r2SCAN run on YGaN2 (space group P3m1, No. 156) finished: cell volume per atom = 14.8 Å3/atom
PET-MAD-S 1.6 (machine-learned potential) run on In3Ga4P6As (space group Cm, No. 8) finished: cell volume per atom = 22.9 Å3/atom
HSE06 run on ZnRhSi2 (space group P4/nmm), +1.5% uniaxial strain along [010] finished: cell volume per atom = 14.5 Å3/atom
PET-MAD-S 1.6 (machine-learned potential) run on CaZnBiSb (space group I4/mmm, No. 139), -0.5% equibiaxial strain in (100) finished: cell volume per atom = 26.8 Å3/atom
PBEsol run on Ti5WRe4 (space group P4/mmm, No. 123), pressure: 4 GPa finished: cell volume per atom = 14.6 Å3/atom
r2SCAN run on K4IrS4 (space group C2/m) (remark: not the ground state) finished: cell volume per atom = 28.8 Å3/atom
PBEsol run on Hf3Zr2MnGaSb2 (space group Amm2, No. 38), AFM stacking of FM (001) layers finished: cell volume per atom = 20.5 Å3/atom
PBEsol run on Sc2PdSb3 (space group P-4m2, No. 115), +0.75% equibiaxial strain in (001) finished: cell volume per atom = 22.1 Å3/atom
r2SCAN run on Pb2Sn2HgS5 (space group Cm), Cm order with 62% unlike pairs finished: cell volume per atom = 26.0 Å3/atom
SevenNet-0 (machine-learned potential) run on CaZn7O12 (space group Im-3, No. 204) finished: cell volume per atom = 11.0 Å3/atom
MACE-MPA-0 (machine-learned potential) run on MoZrN2 (space group P-6m2) (remark: doubtful: it relaxed to a cell whose proportions differ from the given one's by over 8%) finished: cell volume per atom = 11.2 Å3/atom
LDA run on GeH2Br2 (space group C2/c) finished: cell volume per atom = 19.5 Å3/atom
SevenNet-0 (machine-learned potential) run on HgCdZn2TeSe3 (space group Pm, No. 6) finished: cell volume per atom = 28.3 Å3/atom
SCAN run on RhGeS (space group P2_1/c, No. 14) finished: cell volume per atom = 16.3 Å3/atom
HSE06 run on calcium molybdenum oxide (CaMoO4) (space group I4_1/a, No. 88), pressure: 16 GPa finished: cell volume per atom = 11.4 Å3/atom [experimental value: CaMoO4 (I41/a) at ambient pressure: volume = 12.98 Å³/atom (diffraction)]
PET-OMat-S (machine-learned potential) run on Pd4In3Sn3 (space group P2/c, No. 13) finished: cell volume per atom = 21.3 Å3/atom
HSE06+D3 run on C2H7NS (space group Cc, No. 9), pressure: 4.5 GPa finished: cell volume per atom = 7.7 Å3/atom [experimental value: C2H7NS (Cc) at ambient pressure: volume = 9.54 Å³/atom (193 K, diffraction)]
SCAN run on Be6CdHgTe8 (space group F-43m, No. 216) finished: cell volume per atom = 25.2 Å3/atom
rev-vdW-DF2 run on CN2OTe2 (space group P2_12_12_1, No. 19) finished: cell volume per atom = 19.6 Å3/atom
PET-MAD-S 1.6+D3(BJ) (machine-learned potential) run on LaYScAlO6 (space group R3, No. 146), [11-20] axis strained uniaxially by -0.5% finished: cell volume per atom = 12.3 Å3/atom
SevenNet-0 (machine-learned potential) run on Fe6CN2 (space group P-31m, No. 162), pressure: 10 GPa finished: cell volume per atom = 9.0 Å3/atom
r2SCAN run on stannite Cu2HgSnS4, -3% equibiaxial strain in (001) finished: cell volume per atom = 20.9 Å3/atom
PET-OMAD-S+D3(BJ) (machine-learned potential) run on C18H12Br4 (space group P-1, No. 2), +2.4% equibiaxial strain in (001) finished: cell volume per atom = 12.3 Å3/atom
PET-OMat-S (machine-learned potential) run on Pt3Pd2Cu (space group P-3m1), at 3 GPa finished: cell volume per atom = 14.7 Å3/atom
SG4 run on Cs2NiTeO6 (space group P-3m1, No. 164), pressure: 16 GPa finished: cell volume per atom = 14.0 Å3/atom
r2SCAN run on MgTaRu2 (space group Fm-3m, No. 225) finished: cell volume per atom = 15.1 Å3/atom
PET-OMat-S (machine-learned potential) run on Ga4TiO8 (space group C2/m), at 4 GPa finished: cell volume per atom = 11.3 Å3/atom
SG4 run on Ta2PdPtGe2 (space group Pmc21) finished: cell volume per atom = 15.6 Å3/atom
GFN1-xTB (tight binding) run on Pd7Tl (space group Fm-3m, No. 225) finished: cell volume per atom = 16.5 Å3/atom
PBEsol run on Pb2Cd2SnSe5 (space group P-1, No. 2), pressure: 4 GPa finished: cell volume per atom = 24.0 Å3/atom
PET-OMat-S (machine-learned potential) run on Nb3CoNi2Si3 (space group P3m1), -0.5% biaxial strain in the (0001) plane finished: cell volume per atom = 15.3 Å3/atom
r2SCAN run on Ti2S (space group P63/mmc) finished: cell volume per atom = 16.1 Å3/atom [experimental value: Ti2S (Pnnm): volume = 14.72 Å³/atom (diffraction)]